Comparing methods with experiment: lattice constant c

MgC2 (I4/mmm). Calculations give 5.628 Å with DFT-PBE, 5.624 Å with DFT-PBEsol and 5.626 Å with DFT-r2SCAN. In the lab it is 5.03 Å (CaC2 type).

YAu2Si2 (I4/mmm). Calculations give 10.18 Å with DFT-r2SCAN, 10.24 Å with DFT-PBE and 10.13 Å with DFT-PBEsol. In the lab it is 10.18 Å (ThCr2Si2 type, X-ray powder diffraction).

P-AuBr. Calculations give 12.36 Å with PBE+D3(BJ) and 12.49 Å with r2SCAN+D3(BJ). Experiment gives 12.146 Å (diffraction).

Fe2O3 (R-3c). Calculations give 13.32 Å with DFT-PBE, 13.11 Å with DFT-r2SCAN and 13.27 Å with DFT-PBEsol. In the lab it is 13.744 Å (powder XRD), 13.751 Å (corundum-type alpha, hexagonal setting, powder XRD) and 13.77 Å (alpha-Fe2O3 hematite (corundum type)).

Pd8In2Se (P4/mmm). Calculations give 10.88 Å with DFT (LDA). Measurements give 10.945 Å (powder X-ray diffraction).

EuCo2As2 (I4/mmm). Calculations give 10.21 Å with DFT-PBEsol and 10.47 Å with DFT-PBE. Measurements give 11.063 Å (tetragonal ThCr2Si2-type, 300 K, laboratory powder XRD).

RbOsF6 (R-3). Calculations give 7.893 Å with DFT-HSE06. Measurements give 7.75 Å (powder X-ray diffraction).

tungstenite (WS2) (P63/mmc). Calculations give 12.58 Å with HSE06+D3, 12.48 Å with rVV10, 12.4 Å with r2SCAN+D3(BJ), 12.48 Å with r2SCAN+rVV10 and 12.4 Å with rev-vdW-DF2. Experiment gives 12.362 Å (tungstenite), 12.343 Å (hexagonal 2H, powder, 300 K, X-ray PDF refinement) and 12.27 Å (2H).